DFT results

intermetallic GdPtCu3Be (space group R3m) by r2SCAN → volume per atom 13.9 Å³ per atom
potassium magnesium phosphide (KMgP) (space group P-6m2) by r2SCAN → volume per atom 28.1 Å³ per atom
Pb(OH)Cl·2H2O (space group P21), no spin by r²SCAN+rVV10 → volume per atom 12.1 Å³ per atom
Ag2PbGeSe4 (space group I222) by r²SCAN+rVV10 → volume per atom 24.8 Å³ per atom
anti-litharge copper monoiodide by r²SCAN+rVV10 → volume per atom 26.1 Å³ per atom [measured: CuI (F-43m): volume = 27.74 Å³/atom (diffraction)]
Sc2SbS3Br3 (space group P21/m) by r²SCAN+D4 → volume per atom 27.2 Å³ per atom
zinc-blende manganese monoselenide (space group F-43m) by PBE → volume per atom 24.4 Å³ per atom [measured: volume = 24.64 Å³/atom (diffraction)]
rubidium ruthenium oxide (Rb4RuO5) (space group C2) by HSE06 → volume per atom 20.9 Å³ per atom
sodium iron iridium oxide (NaFeIr2O8) (space group P2) by r²SCAN+U → volume per atom 11.1 Å³ per atom
Na2LiAs (space group F-43m) by r2SCAN → volume per atom 19.3 Å³ per atom
cerium iron nickel silicide (CeFe2Ni2Si) (space group Cmmm) by r2SCAN → volume per atom 14.3 Å³ per atom
sodium fluoride (NaF3) (space group R-3m) by PBE → volume per atom 16.4 Å³ per atom
intermetallic NaPtPb (space group P4/nmm) by r2SCAN → volume per atom 25.1 Å³ per atom
calcium iridium germanide (Ca3Ir4Ge4) (space group I-43m) by r2SCAN → volume per atom 19.8 Å³ per atom
TlBiPo2 (space group P63/mmc) by r²SCAN+rVV10 → volume per atom 36.9 Å³ per atom
FeOCl·2H2O (space group P21) by PBE → volume per atom 16.1 Å³ per atom
rubidium lutetium oxide (RbLuO2) (space group R-3m) by r²SCAN+rVV10 → volume per atom 16.0 Å³ per atom [measured: volume = 15.98 Å³/atom (diffraction)]
potassium barium aluminum silicide (KBaAl4Si4) (space group P4/mmm) by r2SCAN → volume per atom 23.5 Å³ per atom
CrFeP2 (space group P21/m) by r2SCAN → volume per atom 12.3 Å³ per atom
strontium bismuth iodide (Sr3BiI3) (space group Pm-3m) by r2SCAN → volume per atom 43.5 Å³ per atom
WMoI2Br4 (space group Pmma) by r²SCAN+U → volume per atom 35.8 Å³ per atom
CrRh2Te4 (space group C2/m) by PBE → volume per atom 23.1 Å³ per atom
La2CTe (space group R-3m) by r2SCAN → volume per atom 27.2 Å³ per atom
ruthenium beryllium silicide (RuBeSi) (space group Cmcm) by r2SCAN → volume per atom 11.2 Å³ per atom